ReCsS$_4$ (#141) | DFT (PBE) | wavenumber of the lowest-lying optical phonon at the Brillouin zone centre (negative if imaginary): -28.39 cm^-1
wurtzite gallium phosphide (#186), +3% biaxial strain in the (11-20) plane | GFN1-xTB (tight binding) | average volume per atom: 23.5 A^3/atom [measured: unstrained GaP (F-43m): volume 20.24 Å³/atom (diffraction)]
ordered H$_2$Mg$_{0.5}$Zn$_{0.5}$O$_2$ (#12) | PBE+D3(BJ) | bulk modulus K: 59 GPa
palladium ditelluride (PdTe$_2$), 2D slab, -1% biaxial strain in its plane | DFT (PBEsol) | strain energy E$_s$: 1.554 meV/atom | mean normal membrane stress (tension positive): -0.378 N/m
NbBiSn$_2$O$_6$ (#25) | MACE-MPA-0 (machine-learned potential) | average volume per atom: 17.6 A^3/atom
fcc platinum | DFT (PBE) | length of lattice vector a: 3.968 Å | theoretical density: 20.75 g/cm^3 | average distance from each atom to its closest neighbor: 2.805 Å | smallest first-neighbour distance of platinum: 2.805 Å | longest Pt bond length in the first coordination shell: 2.805 Å [measured: a = 3.92 Å (cubic), density 21.5 g/cm³ (native platinum)]
HfBaO$_2$S (#123) | DFT (PBE) (remark: doubtful: it includes the strain energy of another functional's geometry) | formation enthalpy: -2.83 eV atom⁻¹
L12 Ga$_3$Sc | SCAN | N(E) within ~0.2 eV of E$_F$: 0.395 states/eV per atom
Fe2P-type palladium silicide, -3% biaxial strain in the (0001) plane, other dimensions held | r2SCAN meta-GGA | N(E) within ~0.2 eV of E$_F$: 0.196 states/eV per atom | strain energy E$_s$: 38.18 meV/atom | direction-averaged in-plane stress σ$_{ip}$ (positive for tension): -15.69 GPa
fcc magnesium | EAM (force field) | Debye temperature Θ$_D$ from the average sound velocity: 376.0 K [measured: Mg (P63/mmc): Debye temperature 330 K (average value)]
Ge2C3 (R3m), -0.75% biaxial strain in the (0001) plane | r2SCAN+rVV10 | average volume per atom: 11.0 A^3/atom
BiAgO$_2$ (#12) | revPBE (remark: doubtful: it includes the strain energy of another functional's geometry) | energy difference ΔE with respect to the P4mm phase: -231.4 meV/atom